First-principles data

We ran r2SCAN+D4 on a 2D sheet of hexagonal gallium(II) sulfide (4 layers) and found that its IP is 5.9 eV. Experiment gives GaS (P63/mmc) an ionisation energy of 6.5 eV. When triclinic Ag₄Zn₂Si₂S₇O [P1] is calculated with DFT-PBEsol, the m_e* is 0.21 m0. We ran DFT-PBEsol on the (0 0 1) facet of rocksalt strontium oxide [Fm3̄m] (10.3 Å film) and found that its specific surface energy is 0.6 J/m2. When a substitutional C impurity at the B site (CB) in orthorhombic molybdenum tetraboride [Immm] (1 in 20) is calculated with DFT-PBEsol, the a-axis length is 2.945 Å, the unit-cell parameter b is 4.927 Å, the length of lattice vector c is 5.733 Å, the mean dopant–neighbour distance over the 4 closest atoms is 1.819 Å and the change in cell volume per atom is -0.732 %. When Heusler CrFe₂Al is calculated with DFT-PBEsol, the atomic volume is 11 Å3/atom. When a substitutional N impurity at the O site (NO) (site 2 of 4) in orthorhombic ordered Ba₀.₅Sr₀.₅TiO₃ [Amm2] (16.7% N) is calculated with DFT-PBE, the a-axis length is 3.982 Å, the unit-cell parameter b is 8.041 Å, the length of lattice vector c is 8.154 Å, the mean dopant–neighbour distance over the 2 closest atoms is 2.000 Å and the change in cell volume per atom is 1.134 %. We ran DFT-r2SCAN on a substitutional P impurity at the S site (PS) in rhombohedral KYS₂ [R3̄m] (1 in 26) and found that its a-axis length is 4.043 Å, its length of lattice vector c is 22.03 Å, its mean dopant–neighbour distance over the 3 closest atoms is 2.832 Å and its change in cell volume per atom is 0.363 %. We ran DFT-PBEsol on the (0 0 1) facet of orthorhombic barium monosilicide [Cmcm] (10.2 Å film) and found that its specific surface energy is 0.6 J/m2. We ran DFT-PBEsol on a neutral vacant Li site (VLi) in tetragonal γ-lithium aluminate (32-atom cell) and found that its average nearest-neighbor outward relaxation at the defect site is 0.130 Å and its largest displacement of a host atom is 0.150 Å. We ran PET-OMat-S (machine-learned potential) on Fe2O3 [R-3c] and found that its atomic volume is 11 Å3/atom. When Fe2O3 (C2/c) is measured, the volume is 10.07 Å³/atom (293 K, diffraction). We ran DFT-PBE on a neutral vacant Al site (VAl) (next to 1 As and 3 P) in rhombohedral ordered AlP₀.₅As₀.₅ [R3m] (under -1% of biaxial strain in the (0001) plane ({111} on the underlying cubic axes), 28-atom cell) (remark: doubtful: the moment doesn't fit the electron count, so bands are partly filled on this k-mesh) and found that its total magnetic moment per cell is 1.645 μ_B and its maximum spin magnetic moment on a single atom is 0.112 μ_B. We ran rev-vdW-DF2 on a 2D sheet of rhombohedral GeBi₂Se₂Te₂ [R3m] (2 layers) and found that its average distance from each atom to its closest neighbor is 2.943 Å, its distance between the outermost atomic planes is 24.43 Å and its mean layer spacing is 13.56 Å.